Simulation summary

CaTl2SiSe4 (No. 121) was studied in HSE06 hybrid DFT, where its V/N equals 28.7 Å³ per atom.

Zn2CdGe3As6 (No. 5) was studied in HSE06 hybrid DFT, where its V/N equals 23.6 Å³ per atom.

Cu2InGaSe4 (No. 82) was studied in r2SCAN meta-GGA, where its V/N equals 23.2 Å³ per atom.

Ni2Cu3Al2 (No. 12) was studied in BEEF-vdW, where its V/N equals 12.3 Å³ per atom.

LaCoSi (P4/nmm) was studied in DFT (PBEsol), where its V/N equals 19.1 Å³ per atom.

Within r2SCAN meta-GGA, LaSF (lanthanum fluorosulfide) (No. 129) is found to have a V/N of 19.0 Å³ per atom. Measurements on it find a volume of 18.96 Å³/atom (diffraction).

Within DFT-LDA, cotunnite-type barium hydride is found to have a V/N of 17.1 Å³ per atom. When it is measured, the volume is 18.54 Å³/atom (diffraction).

Al6P2AsSb3 (No. 156) was studied in PET-OMAD-S (machine-learned potential), where its V/N equals 24.9 Å³ per atom.

Mn2FeGe (No. 216) was studied in HSE06 hybrid DFT (remark: doubtful), where its V/N equals 15.1 Å³ per atom.

Hf5Ga2C3 (No. 166) was studied in PET-OMAD-S (machine-learned potential), where its V/N equals 15.2 Å³ per atom.

GaAlSb2 (No. 156) was studied in HSE06 hybrid DFT, where its V/N equals 29.2 Å³ per atom.

BaSnO3 (barium stannate) (No. 63) was studied in r2SCAN meta-GGA, where its V/N equals 14.6 Å³ per atom. Experiment gives BaSnO3 (Pm-3m) a volume of 13.87 Å³/atom (diffraction).

Within r2SCAN+rVV10, ZrTiNi2Ge2 (No. 160) is found to have a V/N of 15.7 Å³ per atom.

Within SCAN, MgSiO3 (R32) (at 2 GPa) is found to have a V/N of 8.5 Å³ per atom. As measured, MgSiO3 (Pbca) at ambient pressure has a volume of 10.41 Å³/atom (diffraction).

ScAlN2 (No. 123) (+1.2% biaxial strain in the (001) plane) was studied in SCAN, where its V/N equals 10.2 Å³ per atom.

Within SCAN, PdTeSe (No. 31) is found to have a V/N of 22.8 Å³ per atom.

Ga3AlN2As2 (No. 8) was studied in MS-PBEl, where its V/N equals 16.6 Å³ per atom.

Within TM, rock-salt InN (Fm-3m) (-1% uniaxial strain along [111]) is found to have a V/N of 12.6 Å³ per atom. In experiments on unstrained InN (P63mc), the volume is 15.39 Å³/atom (diffraction).

TaVCu6Zn4 (No. 139) (at 10 GPa) was studied in HSE06 hybrid DFT (remark: doubtful: it relaxed to a cell whose proportions differ from the given one's by over 8%), where its V/N equals 12.4 Å³ per atom.

Within r2SCAN meta-GGA, NaGaH2 (No. 63) is found to have a V/N of 14.3 Å³ per atom.

Within r2SCAN meta-GGA, V2FePd5 (I4/mmm) (remark: doubtful) is found to have a V/N of 14.4 Å³ per atom.

Within PET-OMat-S (machine-learned potential), PdNiSn4 (No. 123) is found to have a V/N of 22.2 Å³ per atom.

Within HSE06 hybrid DFT, ZrFe4Au (No. 216) is found to have a V/N of 14.8 Å³ per atom.

Within MACE-MPA-0 (machine-learned potential), Ga5AlP4Sb2 (No. 25) (-0.75% biaxial strain in the (001) plane) is found to have a V/N of 23.3 Å³ per atom.

Within DFT (PBEsol), CsRbLi4BiSb (No. 25) (at 2 GPa) is found to have a V/N of 27.7 Å³ per atom.

L12 Ni3Pd was studied in PET-OMat-S (machine-learned potential), where its V/N equals 12.0 Å³ per atom.

AlBNP (No. 26) (-1.5% biaxial strain in the (100) plane) was studied in PET-OMat-S+D3(BJ) (machine-learned potential), where its V/N equals 11.2 Å³ per atom.

Li2O (lithium oxide) (No. 225) was studied in DFT-LDA, where its V/N equals 7.7 Å³ per atom. As measured, Li2O (Fm-3m) has a volume of 8.23 Å³/atom (diffraction).

Pb4HgSTe4 (No. 166) was studied in DFT (PBEsol), where its V/N equals 30.5 Å³ per atom.

ZrGaInAl (No. 47) was studied in DFT (PBEsol), where its V/N equals 18.6 Å³ per atom.

Within DFT (PBEsol), Ti4CN3 (No. 47) is found to have a V/N of 9.4 Å³ per atom.

Within DFT (PBEsol), Ca2Pt2Ga (No. 12) is found to have a V/N of 20.7 Å³ per atom.